First-principles data

Within MACE-MPA-0 (machine-learned potential), Li8S3O (No. 221) is found to have an average volume per atom of 14 Å^3/atom.

Within PET-OMAD-S (machine-learned potential), Mg2GePBr3 (No. 123) is found to have an enthalpy of formation of -0.9 eV per atom.

half-Heusler TbNiSb (No. 216) was studied in PBEsol, where its mass density equals 9.149 g/cm^3, its average nearest-neighbor distance equals 2.715 angstrom, its unit-cell edge length a equals 6.269 angstrom and its mean distance between the terbium site and the 4 closest atoms equals 2.715 angstrom. When it is measured, a = 6.304 Å (powder).

Within HSE06, M'-YTaO4 (-1.5% equibiaxial strain in (001)) is found to have a calculated band gap E_g of 5.6 eV. As measured, YTaO4 (P2/c) has an optical gap of 5.1 eV (at an unstated temperature, from absorption and luminescence, on a powder).

NbWMo2 (No. 10) (+1% equibiaxial strain in (001)) was studied in WC, where its near-Fermi-level density of states (DOS, window half-width ≈ 0.2 eV) equals 0.475 states/eV per atom and its mean Fermi speed equals 7.053 10⁵ m/s.

Mn3GaN (No. 221) (+1.6% equibiaxial strain in (001), other strain components zero) was studied in r2SCAN, where its magnetic moment per atom equals 1.7 μB/atom.

Within AM05, RhCoCuNi (No. 5) (remark: doubtful: it includes the strain energy of another functional's geometry) is found to have an energy difference ΔE with respect to the Pmm2 arrangement having 50% dissimilar-atom pairs of -18.87 meV/atom.

ilmenite-type LiTaO3 (R-3) was studied in PBEsol, where its lowest zone-center optical phonon frequency (negative if imaginary) equals 116.0 1/cm.

Fe2Co3Ag3 (No. 99) (+1.2% uniaxial strain parallel to [100]) was studied in PBE, where its unit-cell parameter c equals 7.229 angstrom, its mass density equals 9.114 g/cm^3, its average nearest-neighbor distance equals 2.535 angstrom, its shortest Co–neighbor distance in the first coordination shell equals 2.398 angstrom, its longest Co bond length in the first coordination shell equals 2.777 angstrom and its average Poisson strain equals -0.470 %.

Within PBE, SrAl2ZrO6 (No. 155) (at 6 gigapascals) is found to have a calculated E_g^dir of 3.590 eV.

B1 LiCl (+1% equibiaxial strain in (110)) was studied in LDA, where its average volume per atom equals 16 Å^3/atom. In the lab, unstrained LiCl (Fm-3m) shows a volume of 17.00 Å³/atom (diffraction).

ZnCdSeTe (No. 156) was studied in PBEsol (remark: without LO-TO splitting), where its highest Γ-point phonon frequency equals 206 1/cm.

Within PBE, a 2D sheet of As2SeS2 is found to have a conduction-band effective mass of 1.16 m₀.

Within optB88-vdW, ZrSi2C2Sn (No. 44) (lattice parameters set to GeSi2C2Sn values) is found to have a near-Fermi-level density of states (DOS, window half-width ≈ 0.2 eV) of 0.594 states/eV per atom.

SiC7 (P-43m) was studied in PBE, where its calculated E_g^dir equals 2.926 eV.

Zn3SeTe2 (P3m1) (-1% biaxial strain in the (0001) plane) was studied in PBEsol, where its calculated E_g^dir equals 0.605 eV.

Within PBE+U, Eu5Si2Bi2 (No. 64) is found to have a magnetic moment per atom of 4.0 μB/atom.

Fe5Ni2 (No. 12) was studied in EAM (force field), where its lowest zone-center optical phonon frequency (negative if imaginary) equals 97.79 1/cm.

Within AM05, Sc2InGa2N5 (No. 160) is found to have a calculated band gap E_g of 1.5 eV.

W3MoS4Te4 (No. 6) was studied in r2SCAN+D3(BJ), where its unit-cell edge length a equals 5.907 angstrom, its lattice parameter b equals 3.338 angstrom, its unit-cell parameter c equals 13.55 angstrom, its mass density equals 7.997 g/cm^3, its average nearest-neighbor distance equals 2.545 angstrom and its interaxial angle β in the conventional cell equals 91.49 °.

Within r2SCAN, Rb4GaTaF12 (No. 164) is found to have a calculated E_g^dir of 4.799 eV.

Within PBE, RuPdIr2Ge4 (Pm) is found to have a near-Fermi-level density of states (DOS, window half-width ≈ 0.2 eV) of 0.389 states/eV per atom.

ZrTiS4 (No. 59) was studied in AM05, where its calculated E_g^dir equals 0.681 eV.

Within LDA, Ga2AlB3N6 (No. 146) (at 6 gigapascals) is found to have a conduction-band effective mass of 0.32 m₀.